Simulation summary

Task: estimate the PBE result for LiMnAs [P4/nmm].
Answer: volume 15.0 Å^3/atom

Q: What does MACE-MPA-0 (machine-learned potential) give for tetragonal MnPtSn [P4_2/mmc]?
A: The arithmetic mean of the Voigt and Reuss shear moduli is 32.27 GPa, the Hill Young's modulus EH is 88.37 GPa, the stiffness matrix element C11 is 153.2 GPa, the stiffness matrix element C12 is 79.74 GPa, the stiffness matrix element C13 is 96.09 GPa and the stiffness matrix element C33 is 171.0 GPa.

Q: What does LDA give for tetragonal ZnV2O4 [I4_1/amd]?
A: The DOS near EF (about ±0.4 eV) is 0.679 states/eV per atom and the maximum spin magnetic moment on a single atom is 1.461 Bohr magnetons.
In experiments on it, the ordered moment is 0.65 μB (for V, 1.8 K, neutron powder diffraction).

Task: estimate the PBEsol result for tetragonal Cd4NSbBr2 [I-4m2] (remark: doubtful).
Answer: DOS near EF (about ±0.2 eV) 0.238 states/eV per atom

Task: estimate the SevenNet-0 (machine-learned potential) result for TiSe [Pnma] (+1.6% uniaxial strain along [100]).
Answer: E_strained − E_unstrained 0.886 meV atom⁻¹ and uniaxial stress (+ tensile, − compressive) 1.058 GPa

Task: estimate the LDA result for tetragonal Hf2MoSi6 [I4/mmm] (at the lattice parameters of W2MoSi6).
Answer: DOS near EF (about ±0.2 eV) 0.508 states/eV per atom

Q: What does LDA give for orthorhombic HfSn2GeO8 [Cmm2]?
A: The average electron effective mass is 0.29 m_e.

Task: estimate the PBE+D3(BJ) result for orthorhombic W3MoS8 [Imm2] ((010)-plane biaxial strain: +2%).
Answer: maximum first-shell Mo–neighbour separation r_max 2.423 angstrom and ε⊥ (normal to the (010) plane) -0.645 %

Q: What does PBE give for Ba3SSe2 [P-6m2]?
A: The volume is 36.1 Å^3/atom.

Task: estimate the MACE-MPA-0 (machine-learned potential) result for cubic BaSrRuHfO6 [F-43m].
Answer: volume 13.7 Å^3/atom

Task: estimate the PBE+U result for orthorhombic Rb2Li3NiO4 [Ibam].
Answer: maximum spin magnetic moment on a single atom 2.000 Bohr magnetons

Q: What does LDA give for tetragonal ZrSiS [P4/nmm] (remark: doubtful)?
A: The stiffness matrix element C44 is 88.85 GPa, the ν_VRH is 0.223, the longitudinal wave velocity of the polycrystalline aggregate is 7.418 km s⁻¹, the polycrystalline transverse sound velocity is 4.429 km s⁻¹ and the Debye temperature from elastic constants is 576.5 K.